gray elemental selenium | RPBE+D3 | atomic volume: 28.2 Å³/atom; vs measured: volume = 26.10 Å³/atom (diffraction)
La3CeO4 (space group Amm2, no. 38), under 15 GPa | MACE-MPA-0 (machine-learned potential) | atomic volume: 18.8 Å³/atom
LiCu2Zn (space group P4/mmm) | SevenNet-l3i5 (machine-learned potential) | atomic volume: 12.8 Å³/atom
Rb5PI2 (space group P4/mmm, no. 123), under 1 GPa | PET-OMAD-S+D3(BJ) (machine-learned potential) | atomic volume: 45.6 Å³/atom
ScInAlN3 (space group Cc, no. 9) | PET-MAD-S 1.6+D3(BJ) (machine-learned potential) | atomic volume: 13.1 Å³/atom
Ru2RhPt (space group P2/m), at 5 GPa | DFT-PBEsol | atomic volume: 13.6 Å³/atom
Fe2Co3Pt3 (space group P4mm, no. 99) | DFT-PBEsol | atomic volume: 12.5 Å³/atom
Sr2CrN3 (space group P-1, no. 2), under 3 GPa | PET-OMat-S (machine-learned potential) | atomic volume: 15.3 Å³/atom; vs measured: Sr2CrN3 (P-1) at ambient pressure: volume = 15.60 Å³/atom (173 K, diffraction)